* tetragonal ordered Cd$_{0.2}$Hg$_{0.8}$Te in I$\bar{4}$, No. 82: DFT (PBEsol) average volume per atom 35 Å3/atom
* Ba2CaB6O12 in R-3: hybrid DFT (HSE06) theoretical E$_{g}$^dir 7.053 eV, optical transition energy (median) 13.98 eV
* orthorhombic ZrNb$_{4}$B$_{6}$ in Cmmm, No. 65: RPA@PBEsol (remark: doubtful: it includes the strain energy of another functional's geometry) formation energy per atom -0.9 eV per atom
* tetragonal InLaMg$_{2}$Si in I4mm, No. 107: PET-MAD-S 1.6 (machine-learned potential) C$_{44}$ 40.60 GPa, Poisson's ratio (Hill) 0.245, longitudinal sound velocity v$_{l}$ (polycrystalline) 4.901 km/s, transverse elastic wave velocity in the polycrystal 2.849 km/s, Debye temperature from elastic wave velocities 327.9 K
* rhombohedral cadmium diphosphide in R3m, No. 160: DFT (LDA) average volume per atom 20 Å3/atom; vs lab value: CdP2 (Pna21): volume = 23.07 Å³/atom (diffraction)
* orthorhombic fluorotribromomethane in Pnma, No. 62, at 6 GPa: GLLB-SC (remark: doubtful) m$_{e}$* 2.90 m₀
* cubic Y$_{3}$GeN in Pm$\bar{3}$m, No. 221: DFT (r2SCAN) formation energy per atom -1.2 eV per atom
* orthorhombic Ni$_{2}$Co$_{2}$Hf$_{3}$Si$_{5}$ in Pmm2, No. 25: SevenNet-l3i5 (machine-learned potential) minimum optical phonon frequency ω$_{min}$ at the Γ point (imaginary modes negative) 60.77 cm^-1
* InGa2P2Sb in Imm2, +1% biaxial strain in the (010) plane: PET-OMAD-S (machine-learned potential) average volume per atom 24 Å3/atom
* LaNiRuSi2 in P4/nmm: vdW-DF density of electronic states g(E) within roughly 0.2 eV on either side of the Fermi level 0.533 states/eV per atom
* BeZnSnGeP4 in Ama2: hybrid DFT (HSE06) formation energy per atom -0.2 eV per atom
* TiPdNiAl in P-6m2, +2% biaxial strain in the (10-10) plane: DFT (PBEsol) (remark: doubtful: the differences between the cells may be largely numerical noise or rounding) density of electronic states g(E) within roughly 0.2 eV on either side of the Fermi level 0.745 states/eV per atom
* cubic BiSnAg in P$\bar{4}$3m, No. 215: LAK density of electronic states g(E) within roughly 0.4 eV on either side of the Fermi level 0.550 states/eV per atom
* C4H10Se in P21, at 2 GPa: r²SCAN+D3(BJ) (remark: without LO-TO splitting) highest phonon wavenumber at q = 0 (without LO–TO splitting) 3155 cm^-1
* tetragonal Pd$_{3}$Pt$_{2}$ in I4/mmm, No. 139: hybrid DFT (HSE06) theoretical bandgap 0.0 eV
* cubic perovskite thallium manganese trichloride: DD-RSH-CAM total magnetic moment per atom 0.0 μB per atom